[LDA+U] NiClI, freestanding sheet: maximum spin magnetic moment on a single atom = 1.525 μB
[r²SCAN] CsVF5 (space group Pmc21): maximum spin magnetic moment on a single atom = 0.960 μB
[HSE06] lacunar spinel V4AlS8 (space group #216): maximum spin magnetic moment on a single atom = 1.432 μB
[GGA-PBEsol] Mn2ZrTiO6 (space group #146), (0001)-plane biaxial strain: +3.6%, cell clamped out of plane (remark: not the ground state): maximum spin magnetic moment on a single atom = 4.017 μB, ⟨σ_∥⟩ (tension positive) = 11.73 GPa
[LDA] Cs2LiMnC6N6 (space group #225): maximum spin magnetic moment on a single atom = 1.751 μB
[LDA] Li2MgMn3O8 (space group R-3m): maximum spin magnetic moment on a single atom = 2.615 μB; vs measured: Li2MgMn3O8 (cation-ordered cubic spinel, P4332): ordered moment = 3 μB (powder, for Mn, 1.8 K, SQUID magnetisation isotherm up to 7 T)
[rSCAN] Ge2MoCrTe6, freestanding sheet, +2% in-plane uniaxial strain perpendicular to the shortest lattice vector: maximum spin magnetic moment on a single atom = 3.087 μB
[r²SCAN] SrFeB3O7 (space group #67): maximum spin magnetic moment on a single atom = 4.140 μB
[GGA-PBE] NiSnO2Cl2, freestanding sheet, uniaxial strain of -0.75% parallel to the shortest primitive vector: maximum spin magnetic moment on a single atom = 1.545 μB, total energy per atom referenced to zero strain = 0.422 meV/atom, σ_2D (uniaxial, tensile positive) = -0.782 N/m
[GGA-PBE] MnBr2 (space group C2/m), on the lattice of MnCl2: maximum spin magnetic moment on a single atom = 4.241 μB; vs measured: unstrained MnBr2 (trigonal, P-3m1): ordered moment = 5 μB (for Mn, 1.35 K)
[LAK] manganese silicon nitride (space group #33), -0.5% equibiaxial strain in (010): maximum spin magnetic moment on a single atom = 4.289 μB
[PBE+U] NiSnOF5 (space group #12): maximum spin magnetic moment on a single atom = 1.890 μB
[r²SCAN] CuCrSO5 (space group #12): maximum spin magnetic moment on a single atom = 2.950 μB
[GGA-PBEsol] CaNi4O8 (space group #166): maximum spin magnetic moment on a single atom = 1.173 μB
[GGA-PBE] FeLa2BiO6 (space group R-3), +1.6% uniaxial strain along [1-100], other dimensions held: maximum spin magnetic moment on a single atom = 4.124 μB
[GGA-PBEsol] TiRuO4 (space group #31): maximum spin magnetic moment on a single atom = 0.038 μB
[PBEsol0] SrFe2P4O14 (space group #2), ferromagnetic: maximum spin magnetic moment on a single atom = 4.095 μB
[PBE+U] EuAs2P8 (space group #36): maximum spin magnetic moment on a single atom = 6.740 μB
[r²SCAN+rVV10] MnZnTe2 (space group #160) (remark: not the ground state): maximum spin magnetic moment on a single atom = 4.389 μB
[LDA] MnGe3S2Se2 (space group #44), +1.5% equibiaxial strain in (001): maximum spin magnetic moment on a single atom = 4.721 μB
[PBE+U] GdCu2Sn2 (space group #129): maximum spin magnetic moment on a single atom = 6.940 μB
[r²SCAN] gadolinium(III) oxide (space group #164), constrained to the La2O3 lattice: maximum spin magnetic moment on a single atom = 6.887 μB
[PBE+U] Eu4Ir7Rh3B4 (space group #166): maximum spin magnetic moment on a single atom = 6.680 μB
[PBE+U] NaV4Fe3O12 (space group R-3): maximum spin magnetic moment on a single atom = 3.710 μB